DFT results

Within DFT-LDA, B2 CuZn(110) surface (4.2 Å thick film) is found to have a calculated energy band gap of 0.0 eV. Experimentally, bulk CuZn (Pm-3m) has a band gap of 0 eV (metallic, no gap).
HfSSe in Cm was studied in PBE+D3(BJ), where its cell parameter a equals 13.51 Å, its lattice constant b equals 3.660 Å, its unit-cell parameter c equals 8.693 Å and its angle β between the conventional lattice vectors a and c equals 105.4 deg.
dhcp cobalt(0001) surface (14.1 Å thick film) was studied in GGA-PBE, where its vacuum work function equals 5.0 eV. Measurements on Co (hcp, P63/mmc) find a work function of 5.1 eV ((0001) face, 300 K, photoemission).
MnP-type nickel monosilicide(100) surface in Pnma (5.1 Å thick film) was studied in GGA-PBE, where its average nearest-neighbour interatomic distance equals 2.280 Å, its slab thickness between the outermost nuclei equals 4.172 Å and its min. internuclear distance equals 2.266 Å.